First-principles data

Within r2SCAN+rVV10, the (001) surface of Sr5Ge3 (I4/mcm) is found to have an electron work function of 3.64 eV.
cubic calcium metatantalate (100) was studied in r2SCAN (remark: the crystal distorts in a learned potential), where its electron affinity E_ea calculated with a semilocal XC functional equals 4.01 eV and its ionisation potential from a semi-local functional equals 7.00 eV.
Within HSE06 with independent particles, 3C-carborundum (No. 216) (wavelength: 589) is found to have a HSE06 absorption coefficient at 589 nm of 0 per μm and a HSE06 high-frequency dielectric constant in the independent-particle approximation of 5.96. Experiment gives it an electronic permittivity of 6.52 (3C).
NH4(HF)3F (No. 161) was studied in r2SCAN+rVV10, where its volume equals 8.1 A^3/atom. Experimentally, it has a volume of 8.76 Å³/atom (diffraction).
Within r2SCAN, Ce2Y2O7 (No. 227) is found to have a net spin moment of 0.00 μB/atom.
Mo5B3 (No. 140) was studied in r2SCAN, where its enthalpy of formation equals -0.37 eV atom⁻¹.
K3Ni2O4 (No. 63) was studied in r2SCAN+U+rVV10 (remark: the magnetic order is undecided), where its net spin moment equals 0.11 μB/atom.
wurtzite cadmium monosulfide was studied in the study of doping limits (r2SCAN, against HSE06's band edges), where its E_C − E_F at the n-type doping limit equals -0.90 eV, its VBM-referenced Fermi energy at the hole-doping limit equals -0.06 eV and its minimum of the electron and hole doping limits equals -0.90 eV.
Within r2SCAN+rVV10, Cu2In2Se3S (110) (No. 5) is found to have an electron affinity E_ea calculated with a semilocal XC functional of 4.87 eV and an ionisation potential from a semi-local functional of 5.14 eV.
YIn3Al8Sb12 (101) (No. 1) was studied in r2SCAN, where its surface formation energy equals 0.56 J/m^2.
ScNbFe4 (No. 216) was studied in r2SCAN, where its bulk modulus B_0 equals 136 GPa.
Within r2SCAN, Pr3TlN (No. 221) (remark: 4f moments left out) is found to have a net spin moment of 0.00 μB/atom.
chalcopyrite copper gallium ditelluride (No. 122) was studied in DD-r2SCANH with spin-orbit coupling, where its calculated band-gap energy equals 1.08 eV. In the lab, it shows a band gap of 1.23 eV (chalcopyrite).
Within r2SCAN, Cu2MgSnTe4 (100) (No. 82) is found to have a surface formation energy of 0.51 J/m^2.
InSiS3 (No. 148) was studied in a search for surface states (r2SCAN+rVV10), where its semilocal-DFT surface bandgap equals 1.72 eV.
Within HSE06, terbium orthochromite (No. 62) (remark: 4f levels left out) is found to have a calculated direct gap E_g^dir of 4.50 eV. Experiment gives it an optical gap of 3.27 eV (from a Tauc plot for a direct gap, at an unstated temperature, by diffuse reflectance, on a powder).
Hg5Se4S (No. 160) was studied in r2SCAN, where its ρ equals 7.78 g cm⁻³, its energy relative to competing phases equals 15 meV/atom, its cohesive energy equals 1.78 eV atom⁻¹ and its electronic DOS g(E_F) equals 0.01 per eV per atom.
CsAuSnS3 (No. 12) was studied in DD-RSH-CAM with spin-orbit coupling, where its calculated excess of the smallest direct bandgap over the fundamental bandgap at the DD-RSH-CAM level equals 0.11 eV.
Within r2SCAN, CeCuGe2 (131) (No. 63) is found to have a surface formation energy of 0.91 J/m^2.
Er3Pd4Al4 (No. 71) was studied in r2SCAN, where its volume equals 18.6 A^3/atom.
wurtzite gallium monoarsenide (No. 186) was studied in HSE06, where its calculated band-gap energy equals 1.35 eV. Measurements on GaAs (cubic, F-43m) find a band gap of 1.42 eV (direct).
Within DD-r2SCANH with spin-orbit coupling, BaBi2O6 (No. 162) is found to have a difference between the lowest direct and fundamental band gaps (E_dir − E_g) in DD-r2SCANH of 0.02 eV.
Within r2SCAN+rVV10, MgCdSi2As4 (100) (No. 82) is found to have a surface formation energy of 1.05 J/m^2.
praseodymium zirconate pyrochlore was studied in a fit to the RPA's screening (on r2SCAN's bands), where its screening wave vector equals 1.39 Å⁻¹.
A H interstitial in S12A7 (No. 82) was studied in derived from the study of a defect (r2SCAN, against HSE06's band edges), and from the study of self-trapping (r2SCAN, with the carrier's self-interaction removed), where its energy to replace an electron hole with H⁺ equals -1.34 eV.
Within r2SCAN, ZrPdZn (No. 194) is found to have a volume of 16.6 A^3/atom.
A15 Mo3Ir (211) was studied in PBEsol, where its electron work function equals 4.58 eV.
Ge3SiTe4 (No. 160) was studied in r2SCAN+rVV10, where its rigidity modulus equals 30 GPa and its elastic modulus equals 71 GPa.
Within r2SCAN, ThCu2P2 (10-12) (No. 164) is found to have a surface formation energy of 0.79 J/m^2.
Er2Te4O11 (No. 15) was studied in r2SCAN (remark: 4f moments left out), where its net spin moment equals 0.00 μB/atom.
Within r2SCAN+rVV10, U(C2O4)2·2H2O (100) (No. 15) is found to have an ionization potential (IP) of 5.34 eV.
TiNi4P2 (No. 136) was studied in r2SCAN, where its crystal elongation from the Wulff construction equals 1, its flatness of the minimum-surface-energy crystal shape equals 1.06, its weighted surface energy of the Wulff shape equals 1.87 J/m^2, its E_form (5 nm NP) equals -0.554 eV atom⁻¹, its degree of sphericity of the equilibrium crystal habit equals 0.95 and its A({001})/A_total from the Wulff construction equals 1.7 %.